crystal & symmetry & case & functional & result & lab value \\
\hline
gallium antimonide GaSb & - & - & optB88-vdW & polycrystalline shear modulus in the Voigt-Reuss-Hill approximation 27.75 GPa; E$_{VRH}$ 69.16 GPa; C$_{11}$ 71.74 GPa; C$_{12}$ 32.22 GPa; C$_{44}$ 34.85 GPa; Voigt-Reuss-Hill Poisson ratio ν$_{VRH}$ 0.246 & shear modulus = 34 GPa (polycrystal, 298 K), Young's modulus = 85 GPa (polycrystal, 298 K), C11 = 88.4 GPa (cubic, single crystal), C12 = 40.2 GPa (300 K), C44 = 43.25 GPa (zincblende, single crystal, 298 K), Poisson's ratio = 0.248 (isotropic average of measured elastic constants) \\
InSbSe2Te & R3m & on the lattice of BiSbSe2Te & PBE+D3(BJ) & polycrystalline shear modulus in the Voigt-Reuss-Hill approximation 8.68 GPa; E$_{VRH}$ 23.11 GPa; C$_{11}$ 61.94 GPa; C$_{12}$ 29.32 GPa; C$_{13}$ 12.17 GPa & - \\
orthorhombic AlIn$_{4}$P$_{4}$As & No. 44 & - & MACE-MPA-0 (machine-learned potential) & polycrystalline shear modulus in the Voigt-Reuss-Hill approximation 29.90 GPa; E$_{VRH}$ 78.49 GPa; Voigt-Reuss-Hill Poisson ratio ν$_{VRH}$ 0.313; Vickers hardness H$_{V}$ from an empirical formula 4.515 GPa; longitudinal wave speed c$_{L}$ in a polycrystal 4.999 km s⁻¹; v$_{t}$ (polycrystal) 2.610 km s⁻¹ & - \\
hexagonal ordered Sn$_{0.5}$Si$_{0.5}$C & No. 187 & - & r2SCAN+rVV10 & polycrystalline shear modulus in the Voigt-Reuss-Hill approximation 38.62 GPa; E$_{VRH}$ 99.73 GPa; C$_{11}$ 384.4 GPa; C$_{12}$ 181.7 GPa; C$_{13}$ 7.41 GPa & - \\
rocksalt YSb & No. 225 & - & CHGNet 0.3.0 (machine-learned potential) & polycrystalline shear modulus in the Voigt-Reuss-Hill approximation 10.94 GPa; E$_{VRH}$ 30.70 GPa; C$_{11}$ 82.12 GPa; C$_{12}$ 38.25 GPa; C$_{44}$ 6.59 GPa; Voigt-Reuss-Hill Poisson ratio ν$_{VRH}$ 0.403 & - \\
rhombohedral Sr-Hg-Cd-Al compound Sr$_{2}$Hg$_{4}$CdAl & No. 166 & - & PET-OMAD-S (machine-learned potential) & polycrystalline shear modulus in the Voigt-Reuss-Hill approximation 6.80 GPa; E$_{VRH}$ 19.38 GPa; C$_{11}$ 51.74 GPa; C$_{12}$ 38.47 GPa; C$_{13}$ 37.11 GPa; C$_{33}$ 56.78 GPa & - \\
alpha-Si$_{3}$N$_{4}$ & No. 159 & - & PET-OMAD-S (machine-learned potential) & polycrystalline shear modulus in the Voigt-Reuss-Hill approximation 121.9 GPa; E$_{VRH}$ 308.4 GPa; C$_{11}$ 385.1 GPa; C$_{12}$ 141.3 GPa; C$_{13}$ 122.6 GPa; C$_{33}$ 422.4 GPa & Young's modulus = 310 GPa (α, ceramic); Si3N4 (β, P63/m): shear modulus = 123 GPa \\
tetragonal Ti$_{2}$HfN$_{2}$O & No. 107 & - & MACE-MPA-0 (machine-learned potential) & polycrystalline shear modulus in the Voigt-Reuss-Hill approximation 100.5 GPa; E$_{VRH}$ 266.1 GPa; C$_{11}$ 421.2 GPa; C$_{12}$ 185.1 GPa; C$_{13}$ 182.2 GPa; C$_{33}$ 337.4 GPa & - \\
monoclinic aluminum scandium indium nitride AlScInN$_{3}$ & No. 15 & ordered C2 structure with 71% unlike-atom pairs & PET-OMat-S (machine-learned potential) & polycrystalline shear modulus in the Voigt-Reuss-Hill approximation 119.4 GPa; E$_{VRH}$ 298.0 GPa; max. Γ phonon freq. (computed cell) 638.0 1/cm; energy relative to the ordered Imm2 structure -5.405 meV per atom & - \\
Sc5AlN6 & P2/m & - & PET-MAD-S 1.6 (machine-learned potential) & polycrystalline shear modulus in the Voigt-Reuss-Hill approximation 163.8 GPa; E$_{VRH}$ 388.2 GPa & - \\
cubic lithium antimonide Li$_{3}$Sb & No. 225 & - & DFT (PBE) & polycrystalline shear modulus in the Voigt-Reuss-Hill approximation 25.98 GPa; E$_{VRH}$ 61.64 GPa; C$_{11}$ 46.33 GPa; C$_{12}$ 25.97 GPa; C$_{44}$ 47.68 GPa & - \\
cubic Li-In compound Li$_{3}$In & No. 221 & - & SevenNet-0 (machine-learned potential) & polycrystalline shear modulus in the Voigt-Reuss-Hill approximation 8.24 GPa; E$_{VRH}$ 22.16 GPa; C$_{11}$ 26.94 GPa; C$_{12}$ 22.26 GPa; C$_{44}$ 17.76 GPa; Voigt-Reuss-Hill Poisson ratio ν$_{VRH}$ 0.345 & - \\
cubic AlB$_{3}$P$_{4}$ & No. 215 & - & MACE-MPA-0 (machine-learned potential) & polycrystalline shear modulus in the Voigt-Reuss-Hill approximation 54.56 GPa; E$_{VRH}$ 140.6 GPa; C$_{11}$ 154.7 GPa; C$_{12}$ 89.08 GPa; C$_{44}$ 76.73 GPa; Voigt-Reuss-Hill Poisson ratio ν$_{VRH}$ 0.289 & - \\
rhombohedral ordered Ge$_{0.5}$Si$_{5.5}$C & No. 160 & - & PET-OMat-S (machine-learned potential) & polycrystalline shear modulus in the Voigt-Reuss-Hill approximation 57.83 GPa; E$_{VRH}$ 143.9 GPa; C$_{11}$ 159.3 GPa; C$_{12}$ 50.68 GPa; C$_{13}$ 51.71 GPa; C$_{33}$ 227.0 GPa & - \\
La3InB & Pm-3m & - & PET-OMat-S (machine-learned potential) & polycrystalline shear modulus in the Voigt-Reuss-Hill approximation 17.48 GPa; E$_{VRH}$ 46.18 GPa; C$_{11}$ 64.20 GPa; C$_{12}$ 32.29 GPa; C$_{44}$ 18.58 GPa; Voigt-Reuss-Hill Poisson ratio ν$_{VRH}$ 0.321 & - \\
B2 AlFe & - & - & EAM (force field) & polycrystalline shear modulus in the Voigt-Reuss-Hill approximation 38.46 GPa; E$_{VRH}$ 99.39 GPa & Young's modulus = 260 GPa \\
cubic magnesium tantalum oxide MgTaO$_{3}$ & No. 221 & - & SevenNet-0 (machine-learned potential) & polycrystalline shear modulus in the Voigt-Reuss-Hill approximation 32.85 GPa; E$_{VRH}$ 93.39 GPa; C$_{11}$ 359.6 GPa; C$_{12}$ 117.4 GPa; C$_{44}$ 7.85 GPa; Voigt-Reuss-Hill Poisson ratio ν$_{VRH}$ 0.421 & - \\
cubic magnesium telluride MgTe & No. 225 & - & PET-MAD-S 1.6+D3(BJ) (machine-learned potential) & polycrystalline shear modulus in the Voigt-Reuss-Hill approximation 32.62 GPa; E$_{VRH}$ 79.55 GPa; Voigt-Reuss-Hill Poisson ratio ν$_{VRH}$ 0.219; longitudinal wave speed c$_{L}$ in a polycrystal 4.303 km s⁻¹; v$_{t}$ (polycrystal) 2.580 km s⁻¹; elastic Debye temperature θ$_{D}$ 287.8 K & - \\
tetragonal BaO$_{2}$ & No. 139 & - & DFT (PBE) & polycrystalline shear modulus in the Voigt-Reuss-Hill approximation 34.93 GPa; E$_{VRH}$ 89.28 GPa; C$_{11}$ 126.9 GPa; C$_{12}$ 55.23 GPa; C$_{13}$ 33.60 GPa & - \\
herzenbergite (SnS) & - & - & r2SCAN+rVV10 & polycrystalline shear modulus in the Voigt-Reuss-Hill approximation 21.34 GPa; E$_{VRH}$ 52.40 GPa; Voigt-Reuss-Hill Poisson ratio ν$_{VRH}$ 0.228; longitudinal wave speed c$_{L}$ in a polycrystal 3.452 km s⁻¹; v$_{t}$ (polycrystal) 2.051 km s⁻¹ & shear modulus = 23.11 GPa (polycrystal, 97% dense, ultrasonic speeds), Young's modulus = 39.6 GPa (ultrasonic pulse echo), Poisson's ratio = 0.37 (ultrasonic pulse echo), longitudinal speed of sound = 3.715 km/s (ultrasonic pulse echo), transverse speed of sound = 1701 m/s (ultrasonic pulse echo) \\
cubic barium strontium lead oxide BaSrPb$_{2}$O$_{6}$ & No. 225 & with the lattice vectors of BaSrTi$_{2}$O$_{6}$ & MACE-MPA-0 (machine-learned potential) & polycrystalline shear modulus in the Voigt-Reuss-Hill approximation 105.2 GPa; E$_{VRH}$ 283.3 GPa; C$_{11}$ 568.4 GPa; C$_{12}$ 177.2 GPa; C$_{44}$ 67.60 GPa; Voigt-Reuss-Hill Poisson ratio ν$_{VRH}$ 0.346 & - \\
rhombohedral Cu$_{4}$MgS$_{4}$Se & No. 160 & - & PET-OMat-S (machine-learned potential) & polycrystalline shear modulus in the Voigt-Reuss-Hill approximation 13.33 GPa; E$_{VRH}$ 37.66 GPa; C$_{11}$ 93.44 GPa; C$_{12}$ 63.48 GPa; C$_{13}$ 56.42 GPa; C$_{33}$ 105.8 GPa & - \\
tungstenite (WS$_{2}$) & No. 194 & - & DFT-LDA & polycrystalline shear modulus in the Voigt-Reuss-Hill approximation 56.28 GPa; E$_{VRH}$ 134.6 GPa; C$_{11}$ 267.3 GPa; C$_{12}$ 58.17 GPa; C$_{13}$ 15.82 GPa & WS2 (P63/mmc): Young's modulus = 302.4 GPa (monolayer) \\
beta-Mg$_{2}$Si & - & - & r2SCAN meta-GGA & polycrystalline shear modulus in the Voigt-Reuss-Hill approximation 51.08 GPa; E$_{VRH}$ 118.9 GPa; C$_{11}$ 128.8 GPa; C$_{12}$ 24.18 GPa; C$_{44}$ 50.26 GPa & shear modulus = 47.6 GPa (single crystal, isotropic average of measured single-crystal elastic constants), Young's modulus = 110 GPa (resonant ultrasound), C11 = 121 GPa, C12 = 22 GPa, C44 = 46.4 GPa (300 K) \\